In the lab, InSb (F-43m) shows a shear modulus of 22.1 GPa (isotropic average of measured elastic constants). In the lab, InSb (zincblende, F-43m) shows a Young's modulus of 61.9 GPa (isotropic polycrystal average).
Task: estimate the r²SCAN+rVV10 result for indium(III) antimonide-IV (space group Cmcm).
Answer: elastic shear modulus 21 GPa and Young's modulus 55 GPa

Q: What does r²SCAN give for Fe4Co4Al5Si3 (space group P-43m)?
A: The formation energy per atom is -0.41 eV per atom.

Task: estimate the r²SCAN result for Ni3Ge (space group I4/mmm).
Answer: net magnetic moment μ 0.00 μ_B/atom

Task: estimate the r²SCAN+rVV10 result for LiMg4Cu4Ge4 (space group P-42m).
Answer: formation energy per atom -0.16 eV per atom

Task: estimate the r²SCAN result for a (0001)-oriented AlB2-type scandium diboride surface.
Answer: E_surf 3.44 J m⁻²

When V2O5 (orthorhombic, Pmmn) is measured, the density is 3.371 g/cm³ (293 K, calculated from X-ray cell).
Task: estimate the r²SCAN+U+rVV10 result for monoclinic vanadia (space group C2/m).
Answer: crystal density 3.46 g/cc

When Be3N2 (cubic D5_3, Ia-3) is measured, the density is 2.73 g/cm³.
Task: estimate the r²SCAN+rVV10 result for rhombohedral triberyllium dinitride (space group R3m).
Answer: crystal density 2.71 g/cc, energy above the lowest-energy combination of other phases 53 meV per atom and cohesive energy per atom 5.46 eV per atom

Task: estimate the r²SCAN result for monoclinic calcium silver iodide (CaAgI3) (space group C2/m).
Answer: elastic shear modulus 5 GPa and Young's modulus 14 GPa

Task: estimate the r²SCAN result for monoclinic HfSi2O6 (space group C2/c).
Answer: crystal density 4.82 g/cc, energy above the lowest-energy combination of other phases 50 meV per atom and cohesive energy per atom 6.90 eV per atom

Q: What does r²SCAN give for tetragonal AgSb2As (space group P4mm)?
A: The root mean square Fermi velocity is 9.52 10⁵ m/s, the plasma frequency along the a axis is 6.17 eV, the plasma frequency along the b axis is 6.17 eV and the plasma frequency for light polarized along c is 5.40 eV.

Task: estimate the Meep, on r²SCAN+U with the gap of HSE06 result for tetragonal copper zinc oxide (Cu5ZnO8) (space group I-4m2).
Answer: polarization extinction ratio (PER) of the wire grid at 193 nm 3.8 dB and transmission of the wire grid at 193 nm 21 %

Q: What does r²SCAN+U give for monoclinic copper magnesium tantalum oxide (Cu3Mg2TaO6) (space group C2/m)?
A: The elastic shear modulus is 49.7 GPa and the Young's modulus is 133 GPa.

Task: estimate the r²SCAN+rVV10 result for SnBi2Sb2 (space group R-3m).
Answer: plasma frequency along the a axis 9.28 eV, plasma frequency along the b axis 9.28 eV, plasma frequency for light polarized along c 9.55 eV and plasma frequency maximized over polarization directions 9.55 eV

Q: What does Boltzmann equation in r²SCAN+rVV10 give for tetragonal strontium beryllium iodide (SrBeI4) (space group I4_1/a)?
A: The proportion of κ_L due to wave-like phonon tunnelling at 300 K (Boltzmann equation, r2SCAN) is 20.72 %, the lattice thermal conductivity anisotropy ratio κ_max/κ_min at 300 K (BTE, r2SCAN) is 1.98, the minimum over directions of the lattice thermal conductivity κ_l at 300 K from r2SCAN Boltzmann transport is 0.42 W/mK, the average frequency-normalised phonon linewidth at 300 K (Boltzmann transport, r2SCAN) is 3.33 % and the average lattice thermal conductivity at 300 K (r2SCAN+rVV10) is 0.70 W/mK.

Q: What does HSE06+D3 give for rhombohedral cesium chloride (CsCl3) (space group R-3m)?
A: The calculated minimum vertical gap between the valence and conduction bands is 4.15 eV, the calculated E_g^SOC is 4.01 eV, the crystal density is 3.21 g/cc and the energy above the lowest-energy combination of other phases is 10 meV per atom.

Task: estimate the r²SCAN, with independent particles result for G-phase MnAl12.
Answer: imaginary part of the film's refractive index at 248 nm 3.25 and film refractive index at 248 nm 0.67

Q: What does strained cells' levels (r²SCAN, without spin-orbit coupling) give for trigonal radium copper tin telluride (RaCu2SnTe4) (space group P3_121) (temperature: 600, bands: hse06, carriers: electrons, doping: 19)?
A: The deformation potential constant E_1 for electrons is 2.3 eV.

Q: What does r²SCAN give for cubic barium aluminum tantalate (space group Fm-3m)?
A: The crystal density is 7.58 g/cc, the energy above the lowest-energy combination of other phases is 0 meV per atom and the cohesive energy per atom is 6.57 eV per atom.

Task: estimate the r²SCAN result for the (11-20) surface of rhombohedral CaAl3 intermetallic (space group R-3m).
Answer: work function φ 4.00 eV

Task: estimate the HSE06 result for triclinic (NH4)2K10LiZn6RhF28 (space group P1).
Answer: calculated E_g 4.64 eV

Q: What does r²SCAN+U give for hexagonal sodium molybdenum oxide (NaMoO2) (space group P6_3/mmc)?
A: The formation energy per atom is -1.97 eV per atom.

Q: What does HSE06 give for tetragonal copper beryllium aluminum sulfide (CuBe2AlS4) (space group I-4)?
A: The calculated E_g is 3.45 eV.

Task: estimate the r²SCAN result for monoclinic titanium gallium germanide (Ti2GaGe3) (space group C2).
Answer: elastic shear modulus 82 GPa and Young's modulus 199 GPa

Task: estimate the HSE06 result for rhombohedral calcium gallium arsenide (CaGa2As2) (space group R-3m).
Answer: calculated minimum vertical gap between the valence and conduction bands 0.51 eV

Q: What does phonons at Γ and the response to a field (r²SCAN+rVV10) give for SbAsTe3 (space group C2/m) (temperature: 600, carriers: electrons, doping: 19)?
A: The static dielectric constant ε_s (AMSET input) is 99.8 and the effective POP energy is 15 meV.

Q: What does r²SCAN give for tetragonal barium cobalt nitride (Ba5Co2N4) (space group P4/ncc)?
A: The calculated E_g is 0.29 eV.

Task: estimate the r²SCAN+D3 result for tetragonal CaNd2Te8Se2 (space group P-4m2).
Answer: crystal density 6.32 g/cc, energy above the lowest-energy combination of other phases 69 meV per atom and electronic DOS g(E_F) 0.24 per eV per atom

Task: estimate the r²SCAN result for orthorhombic potassium zinc telluride (K2ZnTe2) (space group Ibam).
Answer: mean atomic volume 35.7 Å^3/atom

Task: estimate the r²SCAN result for a (112)-oriented tetragonal silicon(IV) sulfide surface (space group I-4).
Answer: E_surf 0.16 J m⁻²

Q: What does Boltzmann equation in PET-MAD, on a structure that the potential relaxed and DFT didn't give for cubic CsK2AsTe3 (space group P2_13) (temperature: 300)?
A: The coherence (tunnelling) conductivity normalised to total κ_L at 300 K (BTE, MLIP force constants) is 31.42 %, the relative weight of the four-phonon channel in the scattering of phonons that carry heat, from MLIP-based Boltzmann transport at 300 K is 11.9 %, the κ-weighted median phonon MFP (MLIP, BTE, 300 K) is 13.6 nm, the κ_L along a at 300 K (MLIP, BTE) is 0.27 W/mK, the lattice thermal conductivity κ_b at 300 K from BTE calculations with an ML potential is 0.27 W/mK and the lattice thermal conductivity κ_L in the c direction at 300 K from the phonon BTE with a machine learning interatomic potential is 0.27 W/mK.

Q: What does r²SCAN give for the (010) surface of orthorhombic BaMgAg4 intermetallic (space group Cmmm)?
A: The E_surf is 0.75 J m⁻².

Task: estimate the r²SCAN+rVV10, with independent particles result for cubic ThPtBi intermetallic (space group F-43m).
Answer: imaginary part of the film's refractive index at 193 nm 2.23, film refractive index at 193 nm 1.59 and thickness for OD 3 at 193 nm 48 nm